DFT results

Compound  Symmetry  System  Theory  Result  expt.
CdHgAsBr  R3m  -1.2% uniaxial strain along [0001]  PBEsol  lattice parameter a 4.473 angstrom; unit-cell parameter c 21.20 angstrom; ρ 6.342 g/cc; mean distance to the closest neighbouring atom 2.628 angstrom; minimum first-shell coordination distance d_min of Cd 2.594 angstrom; largest Cd–ligand distance in the first coordination shell 2.594 angstrom  -
Hf2Ti2AlN3  P-3m1  at 8 GPa  PBEsol  lattice parameter a 3.039 angstrom; unit-cell parameter c 23.68 angstrom; ρ 9.152 g/cc; mean distance to the closest neighbouring atom 2.213 angstrom; minimum first-shell coordination distance d_min of Ti 2.061 angstrom; largest Ti–ligand distance in the first coordination shell 2.130 angstrom  -
SnSb2S2Te2  -  isolated sheet  PBE  lattice parameter a 4.169 angstrom; mean distance to the closest neighbouring atom 2.894 angstrom; vertical distance between the top and bottom atoms 10.40 angstrom; minimum first-shell coordination distance d_min of Sn 2.938 angstrom; largest Sn–ligand distance in the first coordination shell 3.288 angstrom  -
KHF2  I4/mcm  -  LDA  lattice parameter a 5.462 angstrom; unit-cell parameter c 6.507 angstrom; ρ 2.672 g/cc; mean distance to the closest neighbouring atom 1.519 angstrom; minimum first-shell coordination distance d_min of F 1.143 angstrom; largest F–ligand distance in the first coordination shell 1.143 angstrom  a = 5.67, c = 6.81 Å (tetragonal), density = 2.37 g/cm³ (tetragonal, 298 K)
MgZn3SSe3  Pm  -  r2SCAN  lattice parameter a 8.018 angstrom; b 4.007 angstrom; unit-cell parameter c 11.31 angstrom; ρ 4.472 g/cc; mean distance to the closest neighbouring atom 2.426 angstrom; β angle of the conventional unit cell 90.05 °  -
Li7TaO6  R3  -  PBE  lattice parameter a 5.573 angstrom; unit-cell parameter c 14.71 angstrom; ρ 4.098 g/cc; mean distance to the closest neighbouring atom 1.936 angstrom  -
GaSc2As3  Cmcm  at 6 GPa  PBE  lattice parameter a 4.193 angstrom; b 24.17 angstrom; unit-cell parameter c 5.392 angstrom; ρ 4.672 g/cc; mean distance to the closest neighbouring atom 2.529 angstrom; average Sc-site bond length (5 nearest neighbors) 2.641 angstrom  -
Ni6AuCu2Sn3  P-3m1  +1% biaxial strain in the (0001) plane  PBEsol  lattice parameter a 4.253 angstrom; unit-cell parameter c 10.33 angstrom; ρ 10.60 g/cc; mean distance to the closest neighbouring atom 2.532 angstrom; minimum first-shell coordination distance d_min of Sn 2.515 angstrom; largest Sn–ligand distance in the first coordination shell 3.031 angstrom  -
AgCuPdSn  Pm  -  PBEsol  lattice parameter a 4.999 angstrom; b 4.486 angstrom; unit-cell parameter c 5.670 angstrom; ρ 10.36 g/cc; mean distance to the closest neighbouring atom 2.728 angstrom; β angle of the conventional unit cell 90.26 °  -
WMo2VS8  P3m1  +2% uniaxial strain along [11-20]  PBE+D3(BJ)  lattice parameter a 3.153 angstrom; unit-cell parameter c 23.83 angstrom; ρ 5.461 g/cc; mean distance to the closest neighbouring atom 2.383 angstrom; minimum first-shell coordination distance d_min of V 2.344 angstrom; largest V–ligand distance in the first coordination shell 2.360 angstrom  -
Sr3P4  Fdd2  -  PBEsol  lattice parameter a 14.15 angstrom; b 17.21 angstrom; unit-cell parameter c 5.793 angstrom; ρ 3.641 g/cc; mean distance to the closest neighbouring atom 2.576 angstrom; minimum first-shell coordination distance d_min of P 2.232 angstrom  a = 14.3, b = 17.372, c = 5.839 Å (diffraction, on the paper's own axes)
TiVO4  I-4m2  -  PBE  lattice parameter a 3.770 angstrom; unit-cell parameter c 9.562 angstrom; ρ 3.978 g/cc; mean distance to the closest neighbouring atom 1.928 angstrom; minimum first-shell coordination distance d_min of V 1.921 angstrom; largest V–ligand distance in the first coordination shell 1.952 angstrom  -
Cs3CoGe2O7  C2/c  -  PBE+U  lattice parameter a 9.914 angstrom; b 17.41 angstrom; unit-cell parameter c 7.944 angstrom; β angle of the conventional unit cell 127.3 °  -
Sn4SiGe3  Cm  +1.5% biaxial strain in the (001) plane  PBEsol  lattice parameter a 16.18 angstrom; b 4.341 angstrom; unit-cell parameter c 7.392 angstrom; ρ 5.235 g/cc; mean distance to the closest neighbouring atom 2.571 angstrom; minimum first-shell coordination distance d_min of Si 2.480 angstrom  -
Tl6AsSbO6  Cm  at 1 GPa  PBE  lattice parameter a 7.565 angstrom; b 8.841 angstrom; unit-cell parameter c 9.409 angstrom; ρ 8.111 g/cc; mean distance to the closest neighbouring atom 2.190 angstrom; minimum first-shell coordination distance d_min of O 1.799 angstrom  -
NbRu4MoC6  P-6m2  -  PBEsol  lattice parameter a 2.892 angstrom; unit-cell parameter c 16.47 angstrom; ρ 9.257 g/cc; mean distance to the closest neighbouring atom 2.139 angstrom; minimum first-shell coordination distance d_min of Ru 2.112 angstrom; largest Ru–ligand distance in the first coordination shell 2.188 angstrom  -
rhombohedral BiAlO3  R3c  -  PBEsol  lattice parameter a 5.362 angstrom; unit-cell parameter c 13.25 angstrom; ρ 8.575 g/cc; mean distance to the closest neighbouring atom 1.974 angstrom  a = 5.375, c = 13.393 Å (trigonal), density = 8.201 g/cm³ (perovskite, from unit-cell volume)
In5P4Sb  R3m  -3% biaxial strain in the (0001) plane  PBEsol  lattice parameter a 4.114 angstrom; unit-cell parameter c 53.30 angstrom; ρ 5.226 g/cc; mean distance to the closest neighbouring atom 2.546 angstrom; minimum first-shell coordination distance d_min of P 2.517 angstrom; largest P–ligand distance in the first coordination shell 2.551 angstrom  -
CsTlTiF6  P3m1  -  PBEsol  lattice parameter a 6.018 angstrom; unit-cell parameter c 5.111 angstrom; ρ 5.171 g/cc; mean distance to the closest neighbouring atom 2.112 angstrom; minimum first-shell coordination distance d_min of Tl 2.820 angstrom; largest Tl–ligand distance in the first coordination shell 3.015 angstrom  -
CoPtNi2Si4  Pm  -2% biaxial strain in the (010) plane  PBE  lattice parameter a 5.149 angstrom; b 3.472 angstrom; unit-cell parameter c 11.40 angstrom; ρ 7.881 g/cc; mean distance to the closest neighbouring atom 2.297 angstrom; minimum first-shell coordination distance d_min of Co 2.275 angstrom  -
TmMnSi3  Cmmm  -  PBE  lattice parameter a 3.887 angstrom; b 21.89 angstrom; unit-cell parameter c 3.929 angstrom  -
B2 AuZn  -  -  PBEsol  lattice parameter a 3.129 angstrom; ρ 14.21 g/cc; mean distance to the closest neighbouring atom 2.710 angstrom; minimum first-shell coordination distance d_min of Au 2.710 angstrom; largest Au–ligand distance in the first coordination shell 2.710 angstrom  a = 3.12 Å (B2)
Mg2Ta2VO8  C2/c  -  PBE+U  lattice parameter a 19.30 angstrom; b 6.020 angstrom; unit-cell parameter c 5.217 angstrom; β angle of the conventional unit cell 90.10 °  -
SrHfRu4Si4  C2/m  -1.6% biaxial strain in the (010) plane  PBEsol  lattice parameter a 10.14 angstrom; b 4.188 angstrom; unit-cell parameter c 8.160 angstrom; ρ 8.193 g/cc; mean distance to the closest neighbouring atom 2.454 angstrom; minimum first-shell coordination distance d_min of Hf 3.023 angstrom  -
AgMn2TlO4  P63/mmc  -  PBE+U  lattice parameter a 3.132 angstrom; unit-cell parameter c 26.54 angstrom  -
Hg6S2SeTe3  Cm  +2% biaxial strain in the (001) plane  LDA  lattice parameter a 16.49 angstrom; b 4.462 angstrom; unit-cell parameter c 10.17 angstrom; ρ 7.986 g/cc; mean distance to the closest neighbouring atom 2.630 angstrom; minimum first-shell coordination distance d_min of Se 2.642 angstrom  -
SnSSe  P-3m1  +0.5% biaxial strain in the (0001) plane  PBE+D3(BJ)  lattice parameter a 3.773 angstrom; unit-cell parameter c 11.75 angstrom; ρ 5.266 g/cc; mean distance to the closest neighbouring atom 2.647 angstrom; minimum first-shell coordination distance d_min of S 2.616 angstrom; largest S–ligand distance in the first coordination shell 2.616 angstrom  unstrained SnSSe (hexagonal, P-3m1): a = 3.708 Å (single crystal, first of two samples)
Sn3Ge2Si  Cm  -1.2% uniaxial strain along [100]  r2SCAN  lattice parameter a 14.06 angstrom; b 4.296 angstrom; unit-cell parameter c 6.103 angstrom; ρ 5.251 g/cc; mean distance to the closest neighbouring atom 2.529 angstrom; minimum first-shell coordination distance d_min of Si 2.393 angstrom  -
GeSe2  -  isolated sheet  PBEsol  lattice parameter a 3.560 angstrom; mean distance to the closest neighbouring atom 2.552 angstrom; vertical distance between the top and bottom atoms 3.025 angstrom; minimum first-shell coordination distance d_min of Se 2.552 angstrom; largest Se–ligand distance in the first coordination shell 2.552 angstrom  -
SiGe3O8  C2  -1.6% biaxial strain in the (010) plane  PBE  lattice parameter a 7.070 angstrom; b 7.229 angstrom; unit-cell parameter c 7.075 angstrom; ρ 3.435 g/cc; mean distance to the closest neighbouring atom 1.708 angstrom; minimum first-shell coordination distance d_min of Si 1.633 angstrom  -
BaCaTi2O6  P4/mmm  +2% uniaxial strain along [001]  PBEsol  lattice parameter a 5.514 angstrom; unit-cell parameter c 3.981 angstrom; ρ 5.064 g/cc; mean distance to the closest neighbouring atom 2.119 angstrom; minimum first-shell coordination distance d_min of Ti 1.950 angstrom; largest Ti–ligand distance in the first coordination shell 1.990 angstrom  -
MnP-type NiSi  Pnma  -  PBE  lattice parameter a 5.190 angstrom; b 3.352 angstrom; unit-cell parameter c 5.623 angstrom; ρ 5.892 g/cc; mean distance to the closest neighbouring atom 2.288 angstrom; minimum distance from Ni to any other atom 2.288 angstrom  a = 5.182, b = 3.334, c = 5.619 Å (powder X-ray diffraction, on the paper's own axes), density = 5.927 g/cm³ (X-ray)